ferrite (elemental iron), substitutional Li, 1 in 32
functional: r2SCAN meta-GGA
substitution energy: 1.02 eV

stishovite (silicon(IV) oxide), (101) surface plane, 9.0 Å film
functional: MVS
electron affinity: 1.93 eV
observed: SiO2 (amorphous): electron affinity 0.9 eV (298 K)

G-phase MnAl12
functional: SCAN
density of states within about 0.4 eV of the Fermi level: 0.259 states/eV per atom

BaAl2O4 (barium aluminum oxide) (space group C2, No. 5)
functional: DFT (PBEsol)
density: 4.099 g/cm³
mean distance to the nearest neighbour: 1.906 Å
lattice constant a: 8.983 Å
lattice constant b: 5.186 Å
lattice constant c: 8.879 Å
β of the conventional cell: 90.20 °
observed: BaAl2O4 (P63): density 3.99 g/cm³

WCrO4 (010) (space group Cmmm, No. 65), 13.4 Å film
functional: PBEsol+DMFT
remark: not the ground state
calculated band gap: 0.00 eV

Mn3WO6 (space group R-3, No. 148), Ta dopant on a W site (site 1 of 2), 1 in 4
functional: DFT (PBEsol)
remark: not the ground state
net spin moment of the cell: 59 μB
largest spin moment on one atom: 4.317 μB

In2S3 (diindium trisulfide) (space group Cc, No. 9)
functional: r2SCAN meta-GGA
formation energy: -0.74 eV per atom
observed: In2S3 (I41/amd): formation enthalpy -360 kJ/mol (298 K, thermochemical tables)

MgTiAu4, (010) film, about 9 Å thick ({001} on the underlying tetragonal axes), with Ag for the outermost Au
functional: DFT (PBEsol)
work function: 4.53 eV

Zn7S6Te (space group P1, No. 1), P dopant on a S site (site 5 of 6), 1 in 12
functional: r²SCAN+SOC
remark: doubtful
substitution energy: 2.15 eV

LaYNiCu (010) (space group Amm2, No. 38), 5.6 Å film
functional: DFT-LDA
density of states within about 0.2 eV of the Fermi level: 0.961 states/eV per atom

Ta2WMo2S10, freestanding sheet
functional: r²SCAN+D3(BJ)
work function: 5.96 eV

ScZrRuFe (space group F-43m, No. 216), Hf dopant on a Zr site, 1 in 8
functional: r²SCAN+SOC
substitution energy: -0.20 eV

Ga2TeS, neutral vacant Ga site (next to 1 Ga, 2 S and 1 Te) in a sheet, 32-atom cell
functional: r2SCAN meta-GGA
net spin moment of the cell: 1 μB
largest spin moment on one atom: 0.070 μB

Hf3Zr2S4Se6 (space group Cm, No. 8), freestanding sheet, 1 layer
functional: r²SCAN+D3(BJ)
cleavage energy: 0.34 J/m²

HfPd6Ag (space group P4/mmm, No. 123), Au dopant on an Ag site, 1 in 4
functional: r2SCAN meta-GGA
substitution energy: -0.23 eV

BaCa2MgSe4 (space group Cmcm, No. 63), Br dopant on a Se site (next to 4 Ca), 1 in 16
functional: HSE06 hybrid DFT
calculated widest gap near the Fermi level: 2.805 eV
calculated gap between filled and empty levels: 0.000 eV

Ge2TiSiO8 (space group Pmmm, No. 47)
functional: HSE06 hybrid DFT
mean distance from Ti to its 6 nearest neighbours: 1.926 Å

Ti5Co (space group P63/mmc, No. 194)
functional: MEAM (force field)
remark: doubtful: it relaxed to a cell whose proportions differ from the given one's by over 8%
elastic constant C44: 54.93 GPa
Poisson's ratio (Hill average): 0.295
longitudinal speed of sound in a polycrystal: 6.242 km/s
transverse speed of sound in a polycrystal: 3.364 km/s
elastic Debye temperature: 442.6 K

MgLa2Sn9 (space group P4/mmm, No. 123), neutral vacant Sn site (site 3 of 4), 24-atom cell
functional: DFT (PBEsol)
density of states within about 0.4 eV of the Fermi level: 0.575 states/eV per atom

ScAu4Zn3 (space group P4/mmm, No. 123), neutral Sc-on-Au antisite defect, 32-atom cell
functional: TM
density of states within about 0.4 eV of the Fermi level: 0.392 states/eV per atom

MgHf2Ti3Ni6 (space group Immm, No. 71)
functional: r2SCAN meta-GGA
mean distance from Hf to its 8 nearest neighbours: 2.694 Å

IrCoPt (space group I4mm), Ni substituting for Ir, 1 in 18
functional: r²SCAN+rVV10
remark: doubtful
net spin moment of the cell: 0.516 μB

NaLaTi2O6 (sodium lanthanum titanate) (space group R3, No. 146), neutral Ti-on-Na antisite defect, 40-atom cell
functional: HSE06 hybrid DFT
calculated widest gap near the Fermi level: 2.874 eV
calculated gap between filled and empty levels: 0.000 eV

Pd5Te (space group Cmmm, No. 65)
functional: DFT (PBEsol)
lowest optical phonon at the zone centre (negative if imaginary): 68.03 cm⁻¹

SrAuSi (space group P-6m2, No. 187), Li dopant on an Au site, 1 in 8
functional: HSE06 hybrid DFT
substitution energy: 1.29 eV

Pt5CuP (space group P4/mmm, No. 123), neutral vacant Pt site (12-fold site), 28-atom cell, from the pure elements
functional: PET-OMAD-S (machine-learned potential)
formation energy: 1.30 eV

Pd3Cu3Ga2 (space group Pmmm), neutral Pd-on-Ga antisite, 32-atom cell, from the pure elements
functional: vdW-DF3-opt1
remark: doubtful: it includes the strain energy of another functional's geometry
formation energy: 0.66 eV

Y5RuAg4, slab model of the (101) surface, about 10 Å thick (on the ordered crystal's own axes), with Au for the outermost Ag
functional: DFT (PBEsol)
work function: 3.54 eV

Hf2TaIr (110) (space group P4/mmm, No. 123), 9.2 Å film
functional: r2SCAN meta-GGA
surface energy: 2.03 J/m²

Au4Cu4Ge (space group I4/mmm, No. 139), Cd dopant on an Au site, 1 in 12
functional: optB88-vdW
density of states within about 0.4 eV of the Fermi level: 0.298 states/eV per atom

BaSrAl2 (100) (space group Cmcm, No. 63), 9.0 Å film
functional: r2SCAN meta-GGA
work function: 2.94 eV

Sc4RuCo (100) (space group I422, No. 97), 15.6 Å film
functional: HSE06 hybrid DFT
work function: 2.45 eV